Calculated properties

ScCoFeGe2 (I-4m2), -1.5% biaxial strain in the (001) plane
functional: r²SCAN
a-axis lattice constant: 3.828 Å
cell length c: 9.836 Å
density ρ: 7.027 g cm⁻³
average nearest-neighbor distance ⟨d_NN⟩: 2.413 Å
d_min(Co–first shell): 2.272 Å
longest Co bond length in the first coordination shell: 2.272 Å

In3Al3P2Sb4 (P3m1), at p = 3 GPa
functional: r²SCAN
a-axis lattice constant: 4.263 Å
cell length c: 21.12 Å
density ρ: 4.868 g cm⁻³
average nearest-neighbor distance ⟨d_NN⟩: 2.551 Å
d_min(Al–first shell): 2.353 Å
longest Al bond length in the first coordination shell: 2.639 Å

B3PAsSb (P3m1), (0001)-plane biaxial strain: -0.75%
functional: r²SCAN
a-axis lattice constant: 3.416 Å
cell length c: 8.474 Å
density ρ: 5.043 g cm⁻³
average nearest-neighbor distance ⟨d_NN⟩: 2.041 Å
d_min(P–first shell): 1.924 Å
longest P bond length in the first coordination shell: 2.067 Å

InGa2AlO6 (R-3)
functional: r²SCAN
a-axis lattice constant: 5.162 Å
cell length c: 13.64 Å
density ρ: 5.971 g cm⁻³
average nearest-neighbor distance ⟨d_NN⟩: 1.927 Å
d_min(O–first shell): 1.899 Å
longest O bond length in the first coordination shell: 2.177 Å

HfSnS2Se2 (P-3m1)
functional: r2SCAN+D3(BJ)
a-axis lattice constant: 3.703 Å
cell length c: 12.10 Å
density ρ: 6.002 g cm⁻³
average nearest-neighbor distance ⟨d_NN⟩: 2.617 Å
d_min(S–first shell): 2.582 Å
longest S bond length in the first coordination shell: 2.582 Å

η-Ti3N2, at p = 4.5 GPa
functional: r²SCAN
a-axis lattice constant: 2.976 Å
cell length c: 21.37 Å
density ρ: 5.214 g cm⁻³
average nearest-neighbor distance ⟨d_NN⟩: 2.080 Å
mean distance between the Ti site and its first-shell neighbors: 2.093 Å

B19 WIr (Pmma)
functional: r²SCAN
a-axis lattice constant: 4.457 Å
unit cell dimension b: 2.766 Å
cell length c: 4.826 Å
density ρ: 20.99 g cm⁻³
average nearest-neighbor distance ⟨d_NN⟩: 2.721 Å
d_min(W–first shell): 2.721 Å
observed: a = 4.452, b = 2.76, c = 4.811 Å (on the paper's own axes)

TaO2At (Cmcm)
functional: rVV10
a-axis lattice constant: 3.891 Å
unit cell dimension b: 21.62 Å
cell length c: 3.870 Å
density ρ: 8.628 g cm⁻³
average nearest-neighbor distance ⟨d_NN⟩: 2.264 Å